Crystal  Symmetry  Case  Functional  Remark  Result  experiment
MgLaCu₂  P6₃/mmc  -  MS-B86bl  -  formation energy per atom -0.17 eV/atom  -
Ge₂Si₃C₂  R3m  at 4 GPa  MACE-MPA-0 (machine-learned potential)  -  lowest q = 0 optical phonon frequency ν_opt (minus sign if imaginary) 40.45 cm-1  -
MnS₂  Pa3̄  -  MACE-MPA-0 (machine-learned potential)  -  atomic volume 13.7 Å3/atom  -
LaAl₂Sb  P4/mmm  -  DFT-HSE06  doubtful  ⟨vF⟩ 6.154 10⁵ m/s  -
Mo2WSi6  C222  -  DFT-r2SCAN  -  atomic volume 13.3 Å3/atom  -
Cs₃LaY₂S₆  Cm  -  PET-OMat-S (machine-learned potential)  -  compression modulus 38 GPa  -
Al₂VAsO₈  F4̄3m  -  TASK  -  orientationally averaged effective hole mass (harmonic average) 1.643 mₑ  -
Rb₂LiIrBr₆  P3̄m1  biaxial ε∥ = +1.2%, (112̄0) plane  r2SCAN+SOC  -  E_strain 0.722 meV per atom; mean in-plane normal stress in the tension-positive convention 0.306 GPa  -
KSrIrH₆  F4̄3m  -  DFT-r2SCAN  -  average electron effective mass 0.60 mₑ  -
InAl5As3P3  P3m1  -  DFT-PBEsol  -  atomic volume 22.4 Å3/atom  -
K₃H₃Br₂ClI₃  P1  -  DFT (LDA)  -  average electron effective mass 0.35 mₑ  -
Rb₂AgNbO₄  I4̄2m  keeping the Rb₂KNbO₄ lattice  sX-LDA  -  computed minimum direct band gap 3.536 eV  -
HfW  P4/nmm  -  DFT-r2SCAN  -  computed energy gap 0.00 eV  -
InAl₃N₂Sb₂  R3m  -  HSE12s  -  computed energy gap 0.00 eV  -
ZrV₂S₄Se₂  P3̄m1  -  DFT (LDA)  -  density of states N(E) averaged over approximately EF ± 0.2 eV 0.559 states/eV per atom; spin polarization near EF 6.04 %; maximum local spin moment 0.528 μ_B  -
ScZrRuFe  F4̄3m  -  PET-OMat-S (machine-learned potential)  -  isotropic aggregate VP 5.454 km/s; isotropic aggregate VS 2.851 km/s; θD from the mean sound velocity 374.8 K  -
CaTaNO₂  P4mm  -  DFT-HSE06  -  atomic volume 13.3 Å3/atom  -
AuNi₂Zn  I4̄m2  -  PET-OMat-S (machine-learned potential)  -  atomic volume 13.2 Å3/atom  -
MnPd₂Pb  Fm3̄m  keeping the MnPd₂Sn lattice  DFT-r2SCAN  -  density of states N(E) averaged over approximately EF ± 0.2 eV 0.391 states/eV per atom; ⟨vF⟩ 8.032 10⁵ m/s; spin polarization near EF -6.08 %; maximum local spin moment 4.286 μ_B  -
VNb2CN2  I4/mmm  -  DFT-PBEsol  -  second-order elastic constant C33 389.8 GPa; second-order elastic constant C44 115.1 GPa; isotropically averaged Drude plasma energy 7.461 eV; ħω_p,ab 8.394 eV; unscreened plasma frequency along c 5.105 eV; ρ0λ averaged over transport directions 5.600 10⁻¹⁶ Ω m²  -
Ir₂NiAg₂  R3̄m  -  PBEsol+DMFT  -  maximum dynamically screened moment of a d shell in the paramagnetic state 0.450 μ_B; maximum instantaneous local moment of a d shell 1.025 μ_B; QP mass enhancement 1.673  -
RhCu  Pm-3m  -  HSE12  -  magnetic moment 0.63 μB/atom  -
MgScIrPt  F4̄3m  -  revTPSS  -  ⟨vF⟩ 4.503 10⁵ m/s  -
SnTe₃  P4/mmm  -  DFT-r2SCAN  -  formation energy per atom -0.06 eV/atom  -
PbSnSSe  C2/m  -  vdW-DF2  doubtful  average electron effective mass 0.15 mₑ  -
RbPF₆  C2/m  -  DFT-PBEsol  -  formation energy per atom -2.85 eV/atom  -
MoRu₃Al₂  P4/mmm  -  DFT-PBEsol  -  density of states N(E) averaged over approximately EF ± 0.2 eV 0.653 states/eV per atom; shear modulus (VRH average) 109.8 GPa; E_Hill 286.4 GPa; second-order elastic constant C11 344.1 GPa; second-order elastic constant C12 168.5 GPa; second-order elastic constant C13 203.4 GPa  -
CaNbO₃  Imma  -  DFT (LDA)  -  density of states N(E) averaged over approximately EF ± 0.4 eV 0.335 states/eV per atom  -
Zr₂WC₂  R3m  -  DFT-PBEsol  -  formation energy per atom -0.60 eV/atom  -
Ti6In2O  P4/mmm  -  MS-B86bl  -  atomic volume 16.3 Å3/atom  -
ZrMo2Se8  C2/m  -  r2SCAN+D3(BJ)  without LO-TO splitting  highest optical phonon frequency at Γ 335 cm-1  -
Cu2Sb-type MnAlGe  P4/nmm  -  DFT-r2SCAN  -  atomic volume 14.8 Å3/atom  volume 15.15 Å³/atom (diffraction)